When Hf2GeS4Se2 [Cm] (-0.5% uniaxial strain along [010]) is calculated with HSE06+D3(BJ), the V/N is 22.0 Å3/atom.
We ran PBEsol on Al2Se5 [I4/m] (+0.5% biaxial strain in the (001) plane) and found that its V/N is 23.8 Å3/atom.
We ran vdW-DF3-opt2 on Pb2Rb2STe2 [C2/m] and found that its V/N is 40.2 Å3/atom.
We ran PBEsol on Rh4MnTa3 [I4/mmm] and found that its V/N is 14.7 Å3/atom.
When AgCaSrSb [F-43m] is calculated with PBEsol, the V/N is 27.9 Å3/atom.
When WVSe2Te2 [P-6m2] is calculated with LDA (remark: doubtful), the V/N is 21.2 Å3/atom.
We ran BLYP on ScPdGa [P-6m2] and found that its V/N is 18.6 Å3/atom.
We ran PBEsol on IrTaZrSi2 [F222] and found that its V/N is 16.4 Å3/atom.
We ran PET-OMAD-S+D3(BJ) (machine-learned potential) on S [C222_1] (-0.75% biaxial strain in the (001) plane) and found that its V/N is 21.1 Å3/atom. As measured, unstrained S (Fddd) has a volume of 25.76 Å³/atom (298 K, diffraction).
We ran r2SCAN on SrBaLi2P2 [P-3m1] and found that its V/N is 23.8 Å3/atom.
When Al2Co3V [P4/mmm] is calculated with PBEsol, the V/N is 11.4 Å3/atom.
We ran HSEsol+SOC on GaCuAgIr [F-43m] and found that its V/N is 13.8 Å3/atom.
We ran HSE06 on CuAu-type IrNb and found that its V/N is 15.6 Å3/atom. In experiments on IrNb (P4/mmm), the volume is 15.65 Å³/atom (diffraction).
We ran MACE-MPA-0 (machine-learned potential) on CdZnIrSr [Cm] and found that its V/N is 24.9 Å3/atom.
When MgYAlSi2 [P3m1] is calculated with HSE06, the V/N is 21.2 Å3/atom.
When Sn5GeSiC3 [Cm] is calculated with PET-MAD-S 1.6 (machine-learned potential), the V/N is 20.0 Å3/atom.
When YCO3F [P-62m] is calculated with r2SCAN, the V/N is 10.8 Å3/atom.
When Zn5Hg2S4Se3 [R3m] is calculated with r2SCAN, the V/N is 22.6 Å3/atom.
We ran PET-OMAD-S (machine-learned potential) on Al3Ru [P4_2/mnm] and found that its V/N is 17.1 Å3/atom.
When CdNaTeI [R3m] is calculated with PBEsol, the V/N is 31.0 Å3/atom.
When Ag2Si [P4/nmm] is calculated with vdW-DF2, the V/N is 20.3 Å3/atom.
We ran MACE-MPA-0+D3(BJ) (machine-learned potential) on Na2SICl3Br2 [Fmm2] (remark: doubtful: it relaxed to a cell whose proportions differ from the given one's by over 8%) and found that its V/N is 28.8 Å3/atom.
We ran MACE-MPA-0 (machine-learned potential) on PdNiAgIn2 [P3m1] (at 12 GPa) and found that its V/N is 17.0 Å3/atom.
When Ti2H [C2/m] is calculated with N12, the V/N is 11.5 Å3/atom.
When NiYSi [P4/nmm] is calculated with vdW-DF-cx, the V/N is 17.4 Å3/atom.
We ran r2SCAN on hcp Fe (+1.5% biaxial strain in the (11-20) plane) and found that its V/N is 10.1 Å3/atom. Experiment gives unstrained Fe (Im-3m) a volume of 11.77 Å³/atom (300 K, diffraction).
We ran vdW-DF-cx on NiPtV6 [Pm-3] and found that its V/N is 13.0 Å3/atom.
We ran PBEsol on SnYZn2N [P4/mmm] and found that its V/N is 17.1 Å3/atom.
When TaHfCSb [P6_3mc] is calculated with r2SCAN, the V/N is 16.5 Å3/atom.
We ran HSE06 on SrMgS2O8 [P-3m1] and found that its V/N is 13.2 Å3/atom.
When CuCs5O2Te [P4/mmm] is calculated with GAM, the V/N is 41.2 Å3/atom.
We ran HSE06 on Ga3Ru [P4_2/mnm] and found that its V/N is 17.5 Å3/atom. Measurements on it find a volume of 17.56 Å³/atom (diffraction).